Computed values

Formula  Symmetry  Case  Theory  Remark  Result  measured
O6 Se1 W1  P4/mmm  at 3 GPa  GGA-PBEsol  -  lattice constant a 5.146 Å; lattice constant c 3.709 Å; density 6.067 g/cm³; mean distance to the nearest neighbour 1.791 Å; mean distance from the Se site to its 6 nearest neighbours 1.787 Å  -
Co3 Ru2 Si10  I4/mmm  -  r²SCAN  -  volume 13 Å³/atom  -
fcc Co  -  -  r²SCAN  -  volume 11 Å³/atom  volume 11.13 Å³/atom (291 K, diffraction)
Hf2 Mg1 Zr1  Pmm2  -  SevenNet-0 (machine-learned potential)  -  volume 22 Å³/atom  -
Mg3InAlO6  R3m  at 10 GPa  GGA-PBEsol  -  volume 11 Å³/atom  -
otavite (CdCO3)  R-3c  -  GGA-PBE  -  mean electron effective mass 0.56 m_e  -
Hf1 O8 Ti3  C2/m  -1.5% uniaxial strain along [001]  GGA-PBE  -  volume 11 Å³/atom  -
Na3 S4 Sb1  I-43m  +2.25% shear strain between [001] and [110]  vdW-DF-cx  -  calculated band gap 1.8 eV  -
Fe2CoPdNi4  C2/m  -  GGA-PBE  -  calculated band gap 0.0 eV  -
beta-InSe  P63/mmc  -  PBE+D3(BJ)  -  volume 30 Å³/atom  -
Nb2 W3  Fmmm  -3% biaxial strain in the (001) plane  GGA-PBEsol  -  density of states within about 0.2 eV of the Fermi level 0.490 states/eV per atom; energy relative to the unstrained cell 42.49 meV/atom; mean in-plane stress, positive in tension -14.49 GPa  -
InGaAs2  P3m1  -  r2SCANh  -  calculated smallest direct gap 0.535 eV  Ga0.5In0.5As (alloy, F-43m): band gap 0.72 eV (polycrystal, 300 K, direct, n = 5e16 to 2.5e18 cm-3, photoconductivity)
high-pressure hexagonal Li2CO3  -  -  GGA-PBEsol  -  formation energy -1.9 eV/atom  Li2CO3 (C2/c): formation enthalpy -1200 kJ/mol (thermochemical compilation)
Ge1 O4 Ti1  Cmmm  +1% biaxial strain in the (100) plane  B3LYP  -  calculated band gap 3.0 eV  -
orthorhombic ZnSb  Pbca  at 6 GPa  GGA-PBEsol  -  lattice constant a 5.964 Å; lattice constant b 7.492 Å; lattice constant c 7.812 Å; density 7.123 g/cm³; mean distance to the nearest neighbour 2.562 Å; shortest distance from Sb to its first shell of neighbours 2.562 Å  ZnSb (Pbca) at ambient pressure: density 6.33 g/cm³ (300 K); ZnSb (orthorhombic ZnSb, Pbca): a = 6.205, b = 7.746, c = 8.103 Å (300 K, powder XRD, on the paper's own axes)
Al1 Ga1 In2 P4  P3m1  -  MACE-MPA-0 (machine-learned potential)  -  formation energy -0.3 eV/atom  -
ferroelectric LiNbO3  R3c  +1.5% biaxial strain in the (0001) plane  RPBE  doubtful: the k-points may have missed a band edge, or a crossing of bands  mean electron effective mass 1.35 m_e  -
Mo1 Re1 S4  P-6m2  -  LDA  doubtful: it includes the strain energy of another functional's geometry  formation energy -0.8 eV/atom  -
Hf1 S2 Se2 Sn1  -  atomically thin sheet  r²SCAN  -  formation energy -1.0 eV/atom  -
O6 Si2 Sn1  C2  -  GGA-PBEsol  doubtful  hole mass (harmonic mean over directions) 3.073 m_e  -
ScGa2AlO6  Cm  -  r²SCAN  doubtful: it includes the strain energy of another functional's geometry  formation energy -2.8 eV/atom  -
InB5As6  Amm2  -  LDA  doubtful: it includes the strain energy of another functional's geometry  formation energy 0.6 eV/atom  -
Ag1 Au7  Fm-3m  -  PET-OMat-S (machine-learned potential)  -  volume 18 Å³/atom  -
O2 Zr1  C2/m  -  rigid-ion Morse (force field)  -  volume 15 Å³/atom  O2 Zr1 (P21/c): volume 11.70 Å³/atom (diffraction)
Mg1 O2 Zn1  R-3m  +3% uniaxial strain along [11-20], other dimensions held  LDA  -  energy relative to the unstrained cell 8.095 meV/atom; uniaxial stress, positive in tension 9.104 GPa  -
anduoite (RuAs2)  -  at 4 GPa  r²SCAN  without LO-TO splitting  highest zone-center phonon frequency 313 cm-1  -
Hf1 Se6 Sn1 Zr1  -  atomically thin sheet, +3% biaxial strain in its plane  GGA-PBEsol  -  energy relative to the unstrained cell 16.58 meV/atom; mean in-plane stress, positive in tension 2.058 N/m  -
N2 Nb1 Ti1  I4_1/amd  -  GGA-PBE  -  density of states within about 0.2 eV of the Fermi level 0.470 states/eV per atom; energy relative to the P2/m structure 4.28 meV/atom  -
ScGaO3  R3c  -1% uniaxial strain along [0001]  GW (G₀W₀@PBE)  -  calculated band gap 5.7 eV  -
Co1 Fe3  R-3m  -  LDA  -  volume 10 Å³/atom  -
Hf1 N8 Si5  I-4  -  r²SCAN  -  volume 10 Å³/atom  -
Li2 Mn3 Ni1 O8  R-3m  -1% biaxial strain in the (0001) plane  HSE  not the ground state  net magnetic moment 0.8 μB/atom  unstrained LiNi0.5Mn1.5O4 (cation-ordered cubic spinel, P4332): saturation moment per atom 0.4571 μB (powder, 2 K, VSM magnetization isotherm)